Calculated properties

Q: What does GW (G0W0@PBE) give for TaNbO5 in Pm?
A: The calculated electronic band gap is 3.44 eV.

Q: What does WC give for rhombohedral BaTiO3 (+3% equibiaxial strain in (0001))?
A: The calculated electronic band gap is 2.69 eV.
In experiments on unstrained BaTiO3 (perovskite, P4mm), the band gap is 3.22 eV.

Task: estimate the r2SCAN result for CrO in P42/mmc (-0.8% equibiaxial strain in (001)).
Answer: calculated electronic band gap 1.49 eV

Task: estimate the HSE06 result for Li3TaO4 in Pmn21.
Answer: calculated electronic band gap 6.94 eV
Experiment gives Li3TaO4 (alloy, Fm-3m) a band gap of 4.65 eV.

Task: estimate the PBE result for BaSrNI in R3m.
Answer: calculated electronic band gap 1.54 eV

Task: estimate the PBE result for LiCaHgAl in F-43m.
Answer: calculated electronic band gap 0.00 eV

Task: estimate the PBEsol result for CaPtCdSn in Amm2 (-3% equibiaxial strain in (010)).
Answer: calculated electronic band gap 0.00 eV

Q: What does PBE give for ScAgS2 in R3m?
A: The calculated electronic band gap is 1.10 eV.

Task: estimate the PBEsol result for YAlN2 in I41/amd (constrained to the YScN2 lattice).
Answer: calculated electronic band gap 1.23 eV

Q: What does optB88-vdW give for Pb3HfZr2Se9 in P3m1 (at 2 GPa) (remark: doubtful: the gap is so narrow that the bands may be crossed or inverted)?
A: The calculated electronic band gap is 0.13 eV.

Task: estimate the PBE result for WMoO6 in P21/m (-2% equibiaxial strain in (001)).
Answer: calculated electronic band gap 0.84 eV

Q: What does r2SCAN give for Ta5WN6 in Cm?
A: The calculated electronic band gap is 0.00 eV.

Task: estimate the PBE result for SnWSe5 in I4mm.
Answer: calculated electronic band gap 0.00 eV

Task: estimate the r2SCAN+SOC result for SnGePb3 in Cm.
Answer: calculated electronic band gap 0.00 eV

Q: What does AM05 give for HfZrGe2O8 in C2/m (+1.5% strain along [010], no Poisson relaxation)?
A: The calculated electronic band gap is 1.20 eV.

Q: What does GW (G0W0@PBE) give for CaF2 in Fm-3m?
A: The calculated electronic band gap is 10.53 eV.
Experimentally, CaF2 (Fm-3m) has a band gap of 12.0 eV (approximate value).